Calculated properties

CaTb2FeO5 (space group I4/mcm) | PBE+U | volume per atom: 13.3 Å³/atom
Ti2PtPdSi4 (space group Pm) | WC | volume per atom: 15.3 Å³/atom
SnS (space group Pnma) | CHGNet 0.3.0 (machine-learned potential) (remark: doubtful: it relaxed to a cell whose proportions differ from the given one's by over 8%) | volume per atom: 25.7 Å³/atom; vs experiment: volume 24.19 Å³/atom (diffraction)
Al3InP4 (space group P-43m) | PET-OMAD-S (machine-learned potential) | volume per atom: 21.6 Å³/atom
palmierite-type Ba3Nb2O8 (space group R-3m) | SevenNet-l3i5 (machine-learned potential) | volume per atom: 18.2 Å³/atom; vs experiment: volume 17.29 Å³/atom (diffraction)
Sr2ZrTiO6 (space group I4/m) | MACE-MPA-0 (machine-learned potential) | volume per atom: 13.3 Å³/atom
HgZnTe2 (space group P-4m2) | GGA-PBE | volume per atom: 32.8 Å³/atom
Zr3Co3Ge2Si (space group P-62m) | PET-OMat-S (machine-learned potential) | volume per atom: 15.3 Å³/atom
TiZr2Ta5Si4 (space group Cmm2), -2% [010] uniaxial strain | DFT-LDA | volume per atom: 15.9 Å³/atom
Pb3HgTaP4 (space group P-43m), at 8 GPa | r2SCAN meta-GGA | volume per atom: 25.7 Å³/atom
SnO2 (space group P6_222) | GGA-PBE | volume per atom: 22.8 Å³/atom; vs experiment: SnO2 (P42/mnm): volume 11.92 Å³/atom (diffraction)
HCoO2 (space group Pnnm) | SevenNet-0 (machine-learned potential) | volume per atom: 8.1 Å³/atom; vs experiment: HCoO2 (P63/mmc): volume 7.77 Å³/atom (diffraction)